formula, symmetry, case, functional, mean phonon thermal conductivity κ_ph at 300 K from the Peierls-Boltzmann equation with a learned interatomic potential [W/(m·K)], "largest principal value of the lattice thermal conductivity tensor at 300 K (machine learning interatomic potential, phonon BTE) [W/(m·K)]", "lattice thermal conductivity along the least conductive direction at 300 K (BTE, machine-learned potential) [W/(m·K)]", anisotropy factor κ_lat(max)/κ_lat(min) at T = 300 K from the BTE with MLIP force constants, "mean lattice contribution to the thermal conductivity at 300 K with all elements monoisotopic (Boltzmann equation, machine-learnt potential) [W/(m·K)]", average phonon linewidth as a percentage of frequency at 300 K from a BTE calculation with a machine learning potential (MLP) [%], expt.
GeO2, No. 10, temperature: 300, "Boltzmann equation in PET-MAD, on a structure that the potential relaxed and DFT didn't", 27.69, 44.32, 17.21, 2.58, 28.98, 0.88, "GeO2 (P42/mnm): thermal conductivity = 52.9 W/(m K) (film, 1100 nm, along c, 300 K, time-domain thermoreflectance)"